DFT results

| formula | symmetry | case | functional | calculated band gap E_g [eV] | expt. |
|---|---|---|---|---|---|
| CrV2MoN4(11-20) slab | P3m1, no. 156 | film thickness 4.1 Å | HSE06 hybrid DFT | 0.00 | - |
| Zr6VGa2 | P-62m | (10-10) surface, 13.0 Å film | HSE06 hybrid DFT | 0.00 | - |
| Bi3SbAsSe2 | P-1, no. 2 | - | WC | 0.00 | - |
| MgAg2Cu | - | (110) slab, ~11 Å thick, outermost Ag replaced by Li | BEEF-vdW | 0.00 | - |
| Mg5SSe4 | I-4 | - | DSH | 4.51 | - |
| PtCu2Al(010) slab | C2/m, no. 12 | film thickness 8.3 Å | HSE06 hybrid DFT | 0.00 | - |
| GeGaF5 | C2/c, no. 15 | - | r2SCAN meta-GGA | 4.78 | - |
| NbWSSe3 | Pmn21, no. 31 | free-standing 2D crystal, thickness of 2 layers | HSE06+D3(BJ) | 0.00 | - |
| Ga3Al2N3Sb2 | Cm, no. 8 | - | DFT (PBEsol) | 0.00 | - |
| La3CoBi | I4/mcm | - | r2SCAN meta-GGA | 0.00 | - |
| ZrTiO4 | I-4m2 | - | HSE12 | 4.28 | ZrTiO4 (alloy, Pbcn): band gap 3.65 eV (diffuse reflectance at room temperature) |
| RbMgCrF6 | P312 | (11-20) surface, 10.5 Å film | HSE06 hybrid DFT | 4.61 | - |